DFT results

When tetragonal titanium nitride fluoride (P4/nmm, no. 129) is calculated with HSE06 hybrid DFT, the calculated band gap is 0.0 eV.
We ran r2SCAN meta-GGA on monoclinic Cs2NaAsO4 (P21/m, no. 11) and found that its static permittivity is 8.
We ran PET-MAD scaled to r2SCAN, in a cluster expansion on structures that the potential relaxed and DFT didn't on rhombohedral Th2SnPo (R-3m, no. 166) (pair: Po Sn) and found that its disordering temperature by a learned potential's cluster expansion, scaled to DFT is 500 K, its temperature of full disorder by a learned potential's cluster expansion, scaled to DFT is 510 K, its share of antisites at 1000 K by a learned potential's cluster expansion, scaled to DFT is 50 % and its ordering energy by a learned potential's cluster expansion, scaled to DFT is 24 meV per atom.
We ran r2SCAN meta-GGA on CuMg2TaO5 (P1) and found that its net moment is 0.0 μB per atom.
When cubic rubidium calcium trifluoride (Pm-3m, no. 221) is calculated with r2SCAN meta-GGA, the calculated band gap is 7.4 eV. Experiment gives it a band gap of 10.9 eV.
When LaY (P4/mmm) is calculated with r2SCAN meta-GGA, the largest atomic moment is 0.49 μB, the magnetisation is 0.00 T, the size of the spin polarisation at Fermi level is 0.0 % and the lead of parallel spins over the best other order is -6 meV per magnetic atom.
When triclinic Bi4AlB11S24 (P1, no. 1) is calculated with r2SCAN+rVV10, the density is 3.33 g/cm³, the energy above competing phases is 47 meV/atom and the cohesive energy is 4.40 eV/atom.
We ran r2SCAN meta-GGA on monoclinic GeF3 (P21, no. 4) and found that its energy of formation is -2.4 eV per atom.
When tetragonal chromium thiobromide (P42/mmc, no. 131) is calculated with r2SCAN+rVV10 (remark: the magnetic order is undecided), the net moment is 1.0 μB per atom. Experimentally, CrSBr (orthorhombic layered van der Waals, Pmmn) has a saturation moment per atom of 0.9167 μB (single crystal, in a saturating field, magnetization).
When ThRhAl (P-62m) is calculated with r2SCAN meta-GGA, the resistivity at 300 K is 45 μΩ cm.
When fluorite-type PtGa2 is calculated with r2SCAN meta-GGA, the net moment is 0.0 μB per atom.
When orthorhombic lithium aluminum disulfide (Pna21, no. 33) is calculated with r2SCAN meta-GGA, the density is 2.05 g/cm³, the energy above competing phases is -89 meV/atom and the cohesive energy is 4.24 eV/atom.
We ran r2SCAN meta-GGA on Li5ReN4 (Pmmn) and found that its energy of formation is -0.8 eV per atom.
When trigonal TaPb4Se2 (P3m1, no. 156) is calculated with r2SCAN+rVV10, the energy of formation is -0.4 eV per atom.
We ran r2SCAN+rVV10 on trigonal PbGeTeO6 (P312, no. 149) and found that its calculated band gap is 2.7 eV.
When monoclinic KNa2CuO2 (C2/m, no. 12) is calculated with r2SCAN+rVV10, the density is 3.16 g/cm³ and the cohesive energy is 3.42 eV/atom.
We ran r2SCAN+rVV10 on K3Cu3N2 (R-3m) and found that its change of the mean refractive index with pressure is 41.32 10⁻³ per GPa, its largest stress-optic coefficient is 68.2 per TPa, its largest acousto-optic figure of merit for longitudinal sound is 149.93 10⁻¹⁵ s³/kg and its largest Brillouin figure n⁷p²/ρv is 1193.1 10⁻⁹ m² s/kg.
We ran HSE06 hybrid DFT on monoclinic rubidium germanium trichloride (P21/m, no. 11) and found that its calculated least direct gap is 4.72 eV, its density is 2.64 g/cm³ and its energy above competing phases is -56 meV/atom. Measurements on RbGeCl3 (P21/m) find an optical gap of 3.9 eV (powder, UV-visible absorption edge).
We ran r2SCAN meta-GGA on tetragonal CdAlBO4 (I-4, no. 82) and found that its net moment is 0.0 μB per atom.
We ran rev-vdW-DF2 on CsSb4O6Cl (P6/mmm) and found that its volume is 23 Å³ per atom.
When La(HF2)3 (Pm-3) is calculated with HSE06 hybrid DFT (remark: without LO-TO splitting), the top optical phonon is 1412 cm⁻¹.
When monoclinic Cu2P2SeS (Cc, no. 9) is calculated with HSE06 hybrid DFT, the calculated band gap is 1.4 eV.
We ran r2SCAN meta-GGA on SbAsF6 (Pm) and found that its static permittivity is 6.
When C15 NbBe2 is calculated with r2SCAN meta-GGA, the energy of formation is -0.2 eV per atom. In experiments on it, the formation enthalpy is -61.09 kJ/mol (298.15 K).
We ran r2SCAN+rVV10 on NdAgSb2 (P4/nmm) and found that its spin polarisation of the current, negative for the minority spin is 0.0 %, its root-mean-square Fermi velocity is 9.00 10⁵ m/s, its lowest plasma frequency of any direction is 1.73 eV, its resistivity times mean free path is 24.0 10⁻¹⁶ Ω m², its resistivity times mean free path, along the best axis is 17.3 10⁻¹⁶ Ω m² and its resistivity times mean free path, along the worst axis is 102.0 10⁻¹⁶ Ω m².
We ran r2SCAN meta-GGA on Mg3Ag2Sn3 (Imm2) and found that its density is 5.63 g/cm³, its energy above competing phases is 97 meV/atom, its cohesive energy is 2.65 eV/atom and its states at Fermi level is 0.41 per eV per atom.
We ran BEEF-vdW on orthorhombic strontium tellurite (Ama2, no. 40) and found that its volume is 18 Å³ per atom. In experiments on SrTeO3 (C2), the volume is 17.89 Å³/atom (295 K, diffraction).
We ran r2SCAN, from the optical spectrum on hexagonal NbFeB (P-62m, no. 189) and found that its plasma energy of the free electrons is 2.23 eV.
When orthorhombic AgHgAlSe3 (C2221, no. 20) is calculated with r2SCAN+D4, the mean electron mass is 0.18 electron masses.
We ran r2SCAN, from the optical spectrum on monoclinic TaNbS6 (Pm, no. 6) (wavelength: 633, thickness: 10) and found that its plasma energy of the free electrons is 3.92 eV.
We ran r2SCAN with spin-orbit coupling on orthorhombic KBi (Cmcm, no. 63) and found that its inversion energy by r2SCAN (negative if inverted) is -0.32 eV.
When tetragonal Li2ZnO2 (P42/nmc, no. 137) is calculated with r2SCAN+rVV10, the energy of formation is -1.8 eV per atom.